DFT results

- zinc-doped GaSb with a dopant concentration of 10^18.2 cm⁻³, annealed at 350 °C after growth at 400 °C, an anion share of 0.4 and a hydrogen partial pressure of 10^−3 bar: VASP (PBEsol with hybrid band edges) log₁₀ of the hole density in cm⁻³ 18.20, log10 of the number of compensating elementary charges per cm³ 12.85, log10 of the solid solubility limit in atoms/cm³ 19.90, supersaturation (μ − μ_sat) -0.514 eV
- Cd₂SbO₆P (Cmc2₁, orthorhombic), ion: Mn2+: a hybrid's calculation of manganese's light (HSE06 ΔSCF on r²SCAN+U's structure, scaled to measurement) luminescence energy of divalent manganese 1.77 eV
- AlRu₂La₂ (C2/c, monoclinic): r²SCAN formation energy -0.44 eV/atom
- Si: silicon with 3 As added and 2 Si removed, in charge state +2, structure 0465dd: our DFT code (PBEsol) total energy change from the initial state -0.89 eV
- CuGeI₃ (Pm, monoclinic): r²SCAN+rVV10 magnetic moment 0.00 μ_B/atom
- WC/2.6 nm HfO₂/0.7 nm SiO₂ gate stack whose contact plane contains 4 Re: our DFT code (PBE) threshold voltage 0.682 V, log10 of the gate leakage current density -10.3 A/cm², channel sheet density N_s 0.381 10¹²/cm², effective work function 4.90 eV, ideal work of separation 0.872 J/m²
- W-6Os (ε_glide = −1%, ε_normal = +1%): PBE in a virtual crystal shear modulus G 152 GPa, tetragonal shear modulus C′ 157 GPa, Peierls-Nabarro (P-N) stress τ_PN 0.569 GPa
- Cs2PdPt2S4 (Cmcm): r²SCAN+rVV10 atomic volume 26.1 A^3/atom
- BeCsBN₂ (Fmmm, orthorhombic), (1 1 1) facet: r²SCAN+rVV10 surface formation energy 0.50 J/m²
- ZnO grown at 1050 °C (anion share 1) with Li at a doping level of 10^15.5 cm⁻³: our DFT code (r²SCAN) E_F at 300 K 0.258 eV, acceptor level measured from the valence-band edge 0.234 eV, log10 of the solid solubility limit in atoms/cm³ 20.90, supersaturation (μ − μ_sat) -2.06 eV
- La₂GeI₂ (R3̄m, rhombohedral): r²SCAN+rVV10 formation energy -1.49 eV/atom
- BiAgO₂ (P2₁/m, monoclinic): r²SCAN+rVV10 atomic volume 17.4 A^3/atom
- wz-BN (thickness t = 10 µm, doping N = 5 × 10¹⁶ cm⁻³): VASP (PBE) breakdown voltage V_B 1510 V, field strength for an electron impact ionisation rate of 10⁴ per cm 8.79 MV/cm, ionization threshold energy of holes 7.24 eV
- TaMo3S6 (Pm), (10-1) surface: RPBE E_ad of H using RPBE 0.29 eV, E_ad of S using RPBE 0.43 eV, RPBE adsorption energy difference E_ads(H) − E_ads(S) -0.14 eV
- Tl₃PO₄ (P6₃, hexagonal): r²SCAN+rVV10, with faces that PET-OMat relaxed and DFT didn't energy of formation for a particle size of 5 nm, from surface slabs optimised solely by an ML potential -1.677 eV/atom
- perovskite SnCaO₃, interstitial hydrogen atom: r²SCAN, against HSE06's band edges acceptor ionization energy 4.19 eV
- HfSc₂Te₅ (C2/m, monoclinic): r²SCAN+rVV10 formation energy -1.23 eV/atom
- In₂PdLi (Fm3̄m, cubic), (1 1 1) facet: r²SCAN+rVV10 work function Φ 3.56 eV
- BeHg₂F₆ (C2/c, monoclinic): r²SCAN+rVV10 hole effective mass in the heaviest direction 26.59 m₀, energy separation between the highest and second-highest valence bands at the VBM k-point 0.08 eV, closest approach in energy of the next band to the lowest conduction band in the vicinity of the CBM 2.49 eV, smallest separation ΔE_min to the next band for near-edge hole states 0.00 eV, absolute CBM offset between spin channels 0.00 eV, energy separation between the VBM and the opposite-spin valence band edge 0.00 eV
- Pd₂RbGe₂ (I4/mmm, tetragonal), (0 0 1) facet, another cut: r²SCAN surface formation energy 0.51 J/m²
- Cu2O, doped with 10^17 cm⁻³ Li, grown at 900 °C with anion share 0: VASP (PBEsol with hybrid band edges) log10 of the number of compensating elementary charges per cm³ 18.88, supersaturation (μ − μ_sat) -0.986 eV
- half-Heusler IrZrSb, no spin: r²SCAN mass per unit volume 10.61 g/cm^3, cohesive energy E_c 6.23 eV/atom
- WNa₃O₄Cl (P4/nmm, tetragonal): PET-MAD corrected by r²SCAN, by classical dynamics (remark: an upper limit) log10 of the Na tracer diffusion coefficient (or its upper bound) at 600 K with 2% Na vacancies, from MD with a DFT-corrected potential -7.41 cm²/s, base-10 logarithm of the partial ionic conductivity of sodium at 600 K with 2% of Na sites unoccupied (value or upper bound) -2.58 log₁₀ of S/cm
- Rb2SnO3 (Cmcm): r²SCAN mass per unit volume 4.88 g/cm^3, energy above the lowest-energy combination of other phases -43 meV atom⁻¹, cohesive energy E_c 3.97 eV/atom
- RhLa (P6₃/mmc, hexagonal): r²SCAN formation energy -0.53 eV/atom [measured: RhLa (Cmcm): formation enthalpy = -113 kJ/mol (298 K, high temperature calorimetry)]
- perovskite KMgF3 (Pm-3m): r²SCAN E_ST (hole) 1.33 eV, self-trapped hole level depth 4.05 eV
- AlCuTeSe (I2₁2₁2₁, orthorhombic), (1 0 1) facet: HSE06, with the vacuum from r²SCAN+rVV10 IP_HSE06 5.70 eV, EA (HSE06) 3.86 eV
- GaAs grown at 850 °C (anion share 0.75) with Be at a doping level of 10^18.5 cm⁻³: VASP (PBEsol with hybrid band edges) log₁₀ of the hole density in cm⁻³ 18.50, acceptor level measured from the valence-band edge 0.0202 eV, log10 of the solid solubility limit in atoms/cm³ 20.24, supersaturation (μ − μ_sat) -0.784 eV
- SnIn₃Br₅ (P1̄, triclinic), (0 0 1) facet: r²SCAN+rVV10 E_vac − E_VBM 5.11 eV
- SrAs2O6 (P-31m): r²SCAN mass per unit volume 4.93 g/cm^3, energy above the lowest-energy combination of other phases -93 meV atom⁻¹, cohesive energy E_c 4.66 eV/atom
- 10^17.5 cm⁻³ Ga-doped silicon grown at a temperature of 720 °C: HSE (25% exact exchange in Si, 33% in Ge) defect energies with mass action (remark: an upper limit) log10 of the number of compensating elementary charges per cm³ 12
- H in Sc-doped Mo (10 ppm Sc, 220 °C, +0.8 GPa): GGA-PBE (remark: positive pressure is hydrostatic tension) migration barrier 0.119 eV, binding energy E_b of the trap site 0.264 eV